Calculated properties

2H-SiC, B4-type starting model by GGA-PBEsol (remark: without LO-TO splitting) => top optical phonon 826 cm⁻¹ [experimental value: SiC (3-layer polytype, F-43m): highest zone-centre phonon 795 cm⁻¹ (Raman)]
Co2 Mo1 Rh1 in P4/mmm by GGA-PBEsol => density of states within about 0.2 eV of the Fermi level 0.829 states/eV per atom, mean Fermi velocity 2.862 10⁵ m/s, spin polarisation near the Fermi level 4.13 %, largest spin moment on one atom 0.357 μB
WVC2 in P-3m1 by GGA-PBEsol => elastic Debye temperature 693.9 K
Mo1 W2 in P3̄m1 by GGA-PBE => lowest optical phonon at the zone centre (negative if imaginary) 156.0 cm⁻¹
hcp Mg, +1.5% biaxial strain in (0001), no Poisson relaxation by r²SCAN (remark: without LO-TO splitting) => top optical phonon 258 cm⁻¹ [experimental value: unstrained Mg (hcp, P63/mmc): highest zone-centre phonon 7.23 THz (290 K, Γ3+ mode, from force-constant fit to measured phonon data)]
Hf1 Mo1 N4 Ti2 in P4mm by GGA-PBE (remark: doubtful: it includes the strain energy of another functional's geometry) => energy of formation -1.32 eV per atom
Al in Fm3̄m by r²SCAN => volume 15.9 Å³ per atom [experimental value: volume 16.60 Å³/atom (diffraction)]
ordered ZnS₀.₅Te₀.₅ in P4̄m2, +3% biaxial strain parallel to (001) by MACE-MPA-0 (machine-learned potential) => energy relative to the unstrained cell 8.459 meV/atom, mean in-plane stress, positive in tension 1.733 GPa